Calculated properties

| formula | symmetry | system | method | remark | result | observed |
|---|---|---|---|---|---|---|
| V6IrAl | Pm-3, #200 | neutral vanadium antisite on the Ir site, periodic cell with 32 atoms | PBEsol | - | density of states within about 0.4 eV of the Fermi level 0.945 states/eV per atom | - |
| Sr2PdZnAl6 | R-3, #148 | - | LDA | - | density of states within about 0.4 eV of the Fermi level 0.301 states/eV per atom | - |
| RuNiGaAl | Pmmm, #47 | neutral missing Ga atom (VGa), periodic cell with 32 atoms | r²SCAN+rVV10 | - | density of states within about 0.4 eV of the Fermi level 0.245 states/eV per atom | - |
| TiMnRuSi | F-43m | neutral Ti-on-Mn antisite, 32-atom cell | r²SCAN+rVV10 | - | density of states within about 0.4 eV of the Fermi level 0.591 states/eV per atom; spin polarisation near the Fermi level -75.55 %; net spin moment of the cell 4.874 μB; largest spin moment on one atom 1.075 μB | - |
| CrCuAl | P4/nmm | neutral Cu-on-Al antisite, 24-atom cell | PBEsol | - | density of states within about 0.4 eV of the Fermi level 0.497 states/eV per atom; spin polarisation near the Fermi level 0.06 %; net spin moment of the cell 0.138 μB; largest spin moment on one atom 0.172 μB | - |
| Ba12Sr10CaMg | C2/m, #12 | - | PBEsol | doubtful: it relaxed to a cell whose proportions differ from the given one's by over 8% | density of states within about 0.4 eV of the Fermi level 1.467 states/eV per atom; energy of mixing from Ba6Sr5Ca and Ba6Sr5Mg in the Immm structure 2.777 meV/atom | - |
| Ti2NiAl | I4/mmm, #139 | - | r2SCAN | - | density of states within about 0.4 eV of the Fermi level 0.996 states/eV per atom | - |
| CaPd3Al2 | P6/mmm, #191 | - | LDA | doubtful | density of states within about 0.4 eV of the Fermi level 0.269 states/eV per atom | - |
| VPtS4 | C2/m, #12 | neutral S antisite on the Pt site (S(Pt)), periodic cell with 36 atoms | rVV10 | - | density of states within about 0.4 eV of the Fermi level 0.371 states/eV per atom; spin polarisation near the Fermi level 46.09 %; net spin moment of the cell 6.047 μB; largest spin moment on one atom 1.146 μB | - |
| IrPdGe2 | Pmn21, #31 | - | r2SCAN | - | density of states within about 0.4 eV of the Fermi level 0.213 states/eV per atom | - |
| tetragonal Rh2CoSb | - | - | r²SCAN+rVV10 | - | density of states within about 0.4 eV of the Fermi level 0.358 states/eV per atom; spin polarisation near the Fermi level -5.62 %; largest spin moment on one atom 1.979 μB | ordered moment = 2.24 μB (tetragonal D022 Heusler, single crystal, for Co, 10 K, single-crystal neutron diffraction) |
| TaMnGa2 | P4/mmm | neutral Ga-on-Ta antisite, 32-atom cell | r2SCAN | - | density of states within about 0.4 eV of the Fermi level 0.403 states/eV per atom; spin polarisation near the Fermi level -14.59 %; largest spin moment on one atom 3.563 μB | - |
| La2Ni4AuSb3 | P-4m2, #115 | Ag replacing Au (AgAu), 1/4 substitution | WC | - | density of states within about 0.4 eV of the Fermi level 0.593 states/eV per atom | - |
| HfAuZn4 | P6/mmm | neutral Au-on-Hf antisite, 36-atom cell | HSE06 | - | density of states within about 0.4 eV of the Fermi level 0.285 states/eV per atom | - |
| B2 W0.5Mo0.5 | - | neutral Mo antisite on the W site (MoW), periodic cell with 32 atoms | HSE06 | - | density of states within about 0.4 eV of the Fermi level 0.369 states/eV per atom | - |
| Mn2FeAl3 | P4/mmm | - | r2SCAN | - | density of states within about 0.4 eV of the Fermi level 0.663 states/eV per atom; spin polarisation near the Fermi level -33.47 %; largest spin moment on one atom 3.123 μB | - |
| Y4Ir7Ge6 | Im-3m, #229 | neutral Ir self-interstitial (Ir(i)), periodic cell with 34 atoms | MS-PBEl | - | density of states within about 0.4 eV of the Fermi level 0.372 states/eV per atom | - |
| LaZrTe3 | C2/m, #12 | W replacing Zr (WZr), 1/6 substitution | PBEsol | - | density of states within about 0.4 eV of the Fermi level 0.413 states/eV per atom | - |
| ordered PtSe1.5Te0.5 | P1, #1 | - | HSE06+D3(BJ) | - | density of states within about 0.4 eV of the Fermi level 0.213 states/eV per atom | - |
| SrLa2Sn2 | P4/mbm, #127 | Pb replacing Sn (PbSn), 1/12 substitution | r2SCAN | - | density of states within about 0.4 eV of the Fermi level 0.658 states/eV per atom | - |
| Ca3Ga3Si | P-1, #2 | - | r²SCAN+SOC | - | density of states within about 0.4 eV of the Fermi level 0.462 states/eV per atom | - |
| Sr3Sn4Sb | I4/mcm, #140 | La replacing Sr (LaSr) (11-fold site), 1/12 substitution | HISS | - | density of states within about 0.4 eV of the Fermi level 0.354 states/eV per atom | - |
| Zr6PdIn | Pm-3, #200 | - | r²SCAN+SOC | - | density of states within about 0.4 eV of the Fermi level 1.014 states/eV per atom | - |
| HfTi2Cr2N5 | R3m, #160 | - | r2SCAN | - | density of states within about 0.4 eV of the Fermi level 0.260 states/eV per atom; spin polarisation near the Fermi level -13.28 %; largest spin moment on one atom 2.654 μB | - |